## Ag2Ga2S3Te [C2], -1.5% biaxial strain in the (001) plane
DFT-PBEsol results
cell volume per atom: 22.6 A^3/atom

## In$_{3}$GaP$_{3}$Sb [R3m], ε_[1$\bar{1}$00] = -3%, uniaxial
DFT-r2SCAN results
cell volume per atom: 26.1 A^3/atom

## alpha-PbO2-type GeO$_{2}$
DFT-r2SCAN results
cell volume per atom: 9.1 A^3/atom
expt.: GeO2 (P42/mnm): volume 9.23 Å³/atom (diffraction)

## ZnSe [P3m1]
Stillinger-Weber (force field) results
cell volume per atom: 22.8 A^3/atom
expt.: ZnSe (F-43m): volume 22.76 Å³/atom (diffraction)

## Cd$_{2}$Zn$_{3}$S$_{2}$Te$_{3}$ [R3m], under biaxial strain of +2.4% in the (0001) plane
DFT-PBEsol results
cell volume per atom: 27.4 A^3/atom

## CsInCl$_{3}$ [R$\bar{3}$]
DFT-r2SCAN results
cell volume per atom: 33.4 A^3/atom

## CsMgInBr2Cl4 [C2]
TM results
cell volume per atom: 33.1 A^3/atom

## delafossite CuGaO$_{2}$, ε_[0001] = +1.6%, uniaxial
DFT-PBEsol results
cell volume per atom: 11.0 A^3/atom
expt.: unstrained CuGaO2 (R-3m): volume 11.32 Å³/atom (diffraction)